r²SCAN+rVV10 run on PbSiTe3 (P-31m), (0001) face finished: surface energy = 0.2 J/m2
r2SCAN meta-GGA run on ZrAgZn (P63/mmc) finished: volume = 18 Å³/atom
PBEsol+DMFT at 600 K with a fixed double counting, paramagnetic run on Cr3GeN (P-421m) finished: paramagnet's gap by DMFT = 0.0 eV, mass enhancement by DMFT = 2.83, electronic heat capacity coefficient γ by DMFT, per formula unit = 47.6 mJ/(mol K²), largest instantaneous local moment along one axis by DMFT = 2.52 μB, paramagnet's largest lasting local moment along one axis by DMFT = 1.50 μB
r2SCAN meta-GGA run on BaZn(BO3)F (P-6) finished: magnetic moment = 0.0 μB/atom
r²SCAN+U+rVV10 run on perovskite CaMoO3 finished: volume = 12 Å³/atom [experiment: volume 11.84 Å³/atom (diffraction)]
r²SCAN+rVV10 run on Ca2(O2)F2 (C2/m) finished: formation energy = -3.3 eV/atom
r2SCAN meta-GGA run on K2ZrGe2O7 (C2/c), (113) face finished: surface energy = 1.1 J/m2
PBEsol+DMFT at 600 K, paramagnetic run on Sc4TiN5 (I4/mmm) finished: mass enhancement by DMFT = 1.09, electronic heat capacity coefficient γ by DMFT, per formula unit = 3.9 mJ/(mol K²), instantaneous local moment by DMFT = 1.357 μB, lasting local moment by DMFT = 0.07 μB, paramagnet's gap by DMFT = 0.0 eV
r2SCAN meta-GGA run on MnFeGa2 (P4/mmm) finished: largest atomic moment = 3.35 μB, magnetisation = 0.00 T, size of the spin polarisation at Fermi level = 0.00 %, lead of parallel spins over the best other order = -88 meV per magnetic atom
r²SCAN+rVV10 run on PbS3 (P21/m) finished: magnetic moment = 0.0 μB/atom
r2SCAN meta-GGA run on Mg2Ni7 (C2/m), (20-1) surface finished: surface energy = 1.9 J/m2
HSE06 hybrid DFT run on RbLiS (P4/nmm) finished: calculated band gap = 3.8 eV
r²SCANh run on Bi2SnSe4 (R-3m) finished: calculated band gap = 1.1 eV
HSE06 hybrid DFT run on half-Heusler VRuSb finished: calculated band gap = 1.2 eV
AFQMC on cohesion (with the RPA's size correction) run on cubic perovskite RbPbCl3 (Pm-3m) finished: cohesive energy by AFQMC = 3.32 eV per atom, share of the cohesive energy that comes from correlation = 33 %
r²SCAN+DMFT at 600 K with a fixed double counting run on γ-Ti3O5 finished: magnetic ions' share of the states at the poorer edge of the gap by DMFT, taken as 0 if there is no gap or a wide band sets it = 0.00 %